We ran r2SCAN on Sc2Tl2SSe3 [P3m1] and found that its min. optical phonon freq. at Γ (imag. as negative) is 33.19 cm^-1, its relative permittivity ε$_r$ (electronic contribution, averaged over directions) is 8.596 and its long-wavelength index of refraction (isotropic average) is 2.932.
We ran HSE06 on GaIn$_2$As$_2$Sb [P$\bar{3}$m1] (remark: doubtful: it includes the strain energy of another functional's geometry) and found that its enthalpy of formation is -0.02 eV/atom.
We ran r2SCAN+rVV10 on Ni$_2$Pt$_7$ [P$\bar{3}$1m] (at 5 gigapascals) (remark: doubtful) and found that its spin polarization ratio near the Fermi energy is -29.28 %.
Experiment gives CdAs2 (I4122) a formation enthalpy of -17.6 kJ/mol, or -0.0608 eV/atom (298.15 K). We ran WC on CdAs2 [I4122] (remark: doubtful: it includes the strain energy of another functional's geometry) and found that its enthalpy of formation is -0.03 eV/atom.
We ran HSE06 on Zn$_3$MgCd$_2$Te$_6$ [P1] and found that its calculated E$_{gap}$ is 2.05 eV.
When CuNiRhHf [Pmmm] (ε$_{biax}$ = -0.8% in the (001) plane) is calculated with PET-OMat-S (machine-learned potential), the atomic volume is 14.0 A^3/atom.
We ran HSE06 on Nb$_3$TaAs$_4$ [C2] and found that its atomic volume is 17.2 A^3/atom.
When InGaAlN3 [Pmm2] is calculated with HSE06, the calculated E$_g$ (direct) is 2.376 eV.
When AlPt$_3$ [Pm$\bar{3}$m] is calculated with MACE-MPA-0 (machine-learned potential), the min. optical phonon freq. at Γ (imag. as negative) is 93.59 cm^-1.
When HfNbN2 [Pmma] is calculated with HSE06 (remark: without LO-TO splitting), the maximum zone-center phonon frequency (no LO-TO splitting) is 681 cm^-1.
When ZnTi$_6$Te$_2$ [P$\bar{6}$2m] is calculated with PBEsol (remark: doubtful), the basal-plane ρ$_e$-ph at room temperature is 193.8 μΩ-cm, the c-axis electron-phonon resistivity at room temperature is 103.1 μΩ-cm, the e-ph coupling constant is 0.390 and the conduction-electron mean free path at room temperature is 2.788 nm.
We ran PBEsol+DMFT on Ta2TiVN4 [P4mm] and found that its largest long-lived d-shell local moment in the paramagnetic state is 0.868 μB, its max. d-shell μ$_{inst}$ is 1.924 μB and its quasiparticle mass enhancement is 1.650.
When Al$_2$GaB$_2$As$_5$ [R3m] is calculated with r2SCAN, the atomic volume is 19.1 A^3/atom.
In experiments on CaSi (Cmcm), the highest zone-centre phonon is 355.9 cm⁻¹ (film, micro-Raman at room temperature). When CrB-type CaSi [Cmcm] is calculated with SevenNet-0 (machine-learned potential) (remark: without LO-TO splitting), the maximum zone-center phonon frequency (no LO-TO splitting) is 294 cm^-1.
When MgCa$_2$N$_6$C$_6$O$_6$ [R$\bar{3}$] is calculated with r2SCAN+D3(BJ)-ATM, the enthalpy of formation is -1.33 eV/atom.
We ran MS0 on TiSi$_4$C$_5$ [I$\bar{4}$] ((001) in-plane biaxial strain of +3.6%, no out-of-plane cell relaxation) and found that its strain energy per atom is 39.27 meV atom⁻¹ and its average in-plane normal stress (+ tensile, − compressive) is 15.05 GPa.
We ran r2SCAN on Hg$_2$Zn$_3$CdS$_5$Se [Cm] (ε$_{biax}$ = +3.6% in the (001) plane) and found that its strain energy per atom is 20.26 meV atom⁻¹ and its average in-plane normal stress (+ tensile, − compressive) is 3.837 GPa.
We ran HSE06 on Cd$_7$MgC$_4$ [P$\bar{4}$3m] and found that its calculated E$_{gap}$ is 0.00 eV.
We ran PET-OMAD-S (machine-learned potential) on TaIr2In [I4/mmm] and found that its min. optical phonon freq. at Γ (imag. as negative) is 96.04 cm^-1.
When Sn$_2$GeSi [Pmm2] is calculated with GFN1-xTB (tight binding) (remark: without LO-TO splitting), the maximum zone-center phonon frequency (no LO-TO splitting) is 345 cm^-1.
When CuNaAsO$_4$ [I$\bar{4}$] is calculated with MACE-MPA-0 (machine-learned potential) (remark: without LO-TO splitting), the maximum zone-center phonon frequency (no LO-TO splitting) is 736 cm^-1.
When MgBeGe$_2$As$_4$ [I$\bar{4}$2m] is calculated with HSE06, the calculated E$_g$ (direct) is 0.554 eV and the hole eff. mass (directional harmonic avg.) is 0.155 mₑ.
When HfCaO$_3$ [Imma] is calculated with HSE06, the calculated E$_g$ (direct) is 5.723 eV.
We ran r2SCAN+SOC on CdZnGe2Sb4 [I-4] and found that its calculated E$_{gap}$ is 0.00 eV.